Calculated properties

crystal	symmetry	case	theory	remark	result	measured
Hg₂ZnTe₃	-	film with its surfaces parallel to the (010) planes, slab thickness ca. 13 Å, Miller indices {110} referred to the underlying cubic lattice	DFT (LDA)	-	ionization energy 5.03 eV	-
MoW₂Fe₃Ge₂	Pmmm	-	DFT-PBE	-	mean distance from W to its 12 nearest neighbours 2.705 Å	-
NaLuO₂	I4₁/amd	Pb incorporated on the Na sublattice (Pb_Na), 1-in-8 replacement	DFT (r2SCAN)	-	net spin moment of the cell 1 μB; largest spin moment on one atom 0.279 μB	-
C49-titanium disilicide (001) surface	-	7.2 Å thin film	DFT-PBE	-	work function 4.43 eV	TiSi2 (Fddd): work function 4 eV (approximate mid-value of reported values)
ZrSe₃ (zirconium triselenide)	P2₁/m	-	PET-OMAD-S (machine-learned potential)	doubtful: it includes the strain energy of another functional's geometry	energy of formation -1.09 eV/atom	-
BN	P-6m2	-	rVV10	doubtful	lattice constant c 6.629 Å	a = 2.504, c = 6.674 Å (α-BN, graphite type)
Mo	Im-3m	(110) surface, 13.2 Å film	DFT (LDA)	-	surface energy 3.27 J/m2	Mo (bcc, Im-3m): mean surface energy 2.2 J/m²
ordered In₀.₅Al₀.₅Te	P6̄m2	-	vdW-DF-C09	-	highest zone-centre vibration of the computed cell 431.9 cm⁻¹	-
1T'-molybdenum ditelluride	-	two-dimensional (2D) nanosheet, 1L	SevenNet-l3i5 (machine-learned potential)	doubtful: it includes the strain energy of another functional's geometry	energy of formation -0.28 eV/atom	-
ordered LiFeP₀.₅As₀.₅	P4mm	-	PET-OMat-S (machine-learned potential)	-	shear modulus (Hill average) 38.98 GPa; Young's modulus (Hill average) 97.97 GPa; elastic constant C11 135.7 GPa; elastic constant C12 20.05 GPa; elastic constant C13 48.41 GPa; elastic constant C33 99.38 GPa	-
W4Te3Se5	-	sheet	HSE06@PBE	-	calculated band gap 1.97 eV	-
MgO (magnesium oxide)	F4̄3m	-	rSCAN	-	calculated band gap 4.07 eV	MgO (rocksalt, Fm-3m): band gap 7.5 eV (direct)
theta-alumina (001) surface	-	5.5 Å thin film	DFT-PBE	-	ionization energy 6.64 eV	-
L10 NiFe	P4/mmm	neutral Fe vacancy (V_Fe), -4.5% biaxial strain in the (001) plane, 32-atom supercell	DFT-PBEsol	-	mean outward shift of the defect site's first shell of neighbours -0.042 Å; largest shift of a host atom 0.125 Å	-
ordered Ta₀.₇₅Nb₀.₂₅	Fm3̄m	-	DFT (r2SCAN)	doubtful: it includes the strain energy of another functional's geometry	energy of mixing from Ta and Nb in the Im-3m structure 2.009 meV/atom	-
ordered Si₀.₅Ge₀.₅As₀.₅P₀.₅	-	two-dimensional (2D) nanosheet	DFT-PBE	-	mean distance to the nearest neighbour 2.351 Å; height between the outermost atoms 4.957 Å; lattice constant a 3.667 Å; lattice constant b 21.39 Å; mean distance from Ge to its 4 nearest neighbours 2.426 Å; mean distance from Si to its 4 nearest neighbours 2.370 Å	-
CuInSSe	Cc	(010) surface, 8.1 Å film	revPBE+D3(BJ)	-	electron affinity 4.05 eV	-
rock-salt HgS	Fm-3m	-	PET-OMat-S (machine-learned potential)	-	volume 21.7 Å³/atom	HgS (F-43m): volume 25.05 Å³/atom (diffraction)
MgCd3O4	Amm2	(010) surface, 4.3 Å film	DFT-PBEsol	-	surface energy 2.13 J/m2	-
VTaO₄ (010) surface	Cmmm	10.0 Å thin film	DFT-PBEsol	-	net moment 0.31 μB/atom	-
TaVC	P3m1	B incorporated on the C sublattice (B_C), 1-in-9 replacement	DFT-PBE	-	substitution energy 0.81 eV	-
cubic double perovskite strontium nickel tungstate	-	-	DFT (r2SCAN)	-	largest spin moment on one atom 1.688 μB	Sr2NiWO6 (tetragonal B-site ordered double perovskite, I4/m): ordered moment 1.9 μB (for Ni, 1.5 K, neutron powder diffraction)
tetragonal WSi2	I4/mmm	Ga substituting for Si, 10% Ga	DFT-PBE	doubtful	density of states within about 0.4 eV of the Fermi level 0.211 states/eV per atom	-
SnPtS2Se2	Imm2	-	DFT-PBE	-	energy of formation -0.38 eV/atom	-
Ge2SnSiO8	P-1	-	DFT-PBE	-	volume 10.0 Å³/atom	-
ordered Zr₀.₅Ti₀.₅Si (010) surface	Pmc2₁	10.3 Å thin film	PW91	-	density of states within about 0.2 eV of the Fermi level 0.717 states/eV per atom	-
CuGaAsCl	Cc	(010) surface, 3.9 Å film	DFT-PBE	-	mean distance to the nearest neighbour 2.277 Å; distance between the film's outermost nuclei 2.587 Å; shortest distance between two atoms 2.201 Å	-
ordered BaGe₀.₅Si₀.₅	-	film with its surfaces parallel to the (010) planes, approximately 8 Å thick, indexed in the unit cell of the ordered structure	PBE+D3(BJ)	-	work function 3.05 eV	-
ordered PtGe₀.₂₅Si₀.₇₅	Pm	neutral Si on the Pt site (Si_Pt) (site 4 of 4), 32-site supercell	DFT (r2SCAN)	-	density of states within about 0.4 eV of the Fermi level 0.277 states/eV per atom	-
Ti2FeCo	P4/mmm	-	PET-OMat-S (machine-learned potential)	-	energy of mixing from TiFe and TiCo in the Pm-3m structure 4.943 meV/atom	-
ilmenite-type NaNbO3	R-3	neutral O interstitial, 40-atom cell, from the pure elements	MACE-MPA-0 (machine-learned potential)	-	defect formation energy 0.96 eV	-
Mn₃Ir (0001) surface	P6₃/mmc	8.0 Å thin film	DFT-PBE	doubtful	density of states within about 0.2 eV of the Fermi level 1.173 states/eV per atom	-